Simulation summary

## wurtzite aluminum antimonide
rev-vdW-DF2 results
volume: 29.8 Å³/atom
experiment: AlSb (F-43m): volume 28.86 Å³/atom (diffraction)